Simulation summary

According to r2SCAN, SiC (No. 156) has a calculated band gap of 2.13 eV. Measurements on SiC (4H, P63mc) find a band gap of 3.3 eV (approximate).
According to PBE, GaPO₄ (No. 20) has a calculated band gap of 4.41 eV. Experimentally, GaPO4 (P3121) has a band gap of 7.1 eV.